DFT results

r²SCAN run on ZrB12 in Fm-3m, +2.4% biaxial strain in the (111) plane, other dimensions held finished: nearest-neighbor distance averaged over all atoms = 1.790 Å, d_min(Zr–first shell) = 2.772 Å, maximum first-shell bond length around zirconium = 2.807 Å
r2SCAN+D3(BJ) run on C6H11NO2 in Pna2_1, at 8 GPa finished: calculated lowest direct band-gap energy E_dir = 4.996 eV
MACE-MPA-0 (machine-learned potential) run on TiMoN2 in P-3m1 finished: volume per atom = 9.9 Å³/atom
vdW-DF2 run on BaZnSb2 in I4/mmm finished: calculated band gap Eg = 0.00 eV
r²SCAN run on GaAl5P4As2 in Cm, -1% biaxial strain in the (001) plane finished: me* = 0.41 m_0
HSE run on Pb5SnSe6 in P-3m1, +2% biaxial strain in the (11-20) plane finished: volume per atom = 29.7 Å³/atom
HSE run on chalcopyrite CdGeP2 in I-42d, +2.4% biaxial strain in the (110) plane, other dimensions held finished: calculated band gap Eg = 1.40 eV [experimental value: unstrained CdGeP2 (I-42d): band gap = 1.8 eV]
HSE06+D3(BJ) run on NbTiMoS6 in P3m1, +2% biaxial strain in the (0001) plane, other dimensions held finished: density of electronic states g(E) within roughly 0.2 eV on either side of the Fermi level = 0.271 states/eV per atom, E_strain = 12.07 meV per atom, average of the two in-plane principal stresses (tension taken as positive) = 5.242 GPa